Computed values

Nb₂CuCS₂(112̄0) (space group P3m1, #156) (8.3-Å-thick slab) was studied in HSE06 (remark: doubtful: it includes the strain energy of another functional's geometry), where its surface energy per unit area equals 1.41 J m-2.
Within SevenNet-0 (machine-learned potential), Y₃ScAl₄ (space group Im3̄m, #229) is found to have an average volume per atom of 22.5 Å^3/atom.
As measured, PbHfO3 (perovskite, Pbam) has a band gap of 3.4 eV (optical measurement). PbHfO₃ (space group P2₁/m, #11) was studied in LAK, where its theoretical E_gap equals 2.95 eV.
Within PET-OMat-S (machine-learned potential), the neutral Va_Al defect (site 2 of 2) in Ga₄Al₂PAs₅ (space group R3, #146) (48-atom simulation cell, with respect to the elemental phases) is found to have a formation enthalpy of 3.36 eV.